Calculated properties

PET-OMat-S (machine-learned potential) predicts that HfCr4Ga3 (P4/mmm) has a K0 of 112 GPa.
In experiments on ScSb (Fm-3m), the bulk modulus is 58 GPa (powder, synchrotron X-ray diffraction under pressure). HISS predicts that ScSb (P6_3/mmc, hexagonal) (started as NiAs type) has a K0 of 73 GPa.
DFT (r2SCAN) predicts that InAl3SbAs3 (P3m1, trigonal) has a K0 of 65 GPa.
hybrid DFT (HSE06) predicts that Au3Cu (P6_3/mmc, hexagonal) has a K0 of 142 GPa.
DFT-PBEsol predicts that Pt3Zn4 (R-3m) has a K0 of 160 GPa.
MACE-MPA-0 (machine-learned potential) gives AgMnI4 (C2, monoclinic) (remark: not the ground state) a K0 of 6 GPa.
MACE-MPA-0 (machine-learned potential) gives ScNbInC (P-3m1, trigonal) a K0 of 112 GPa.
DFT-PBEsol predicts that epsilon-TiO has a K0 of 239 GPa.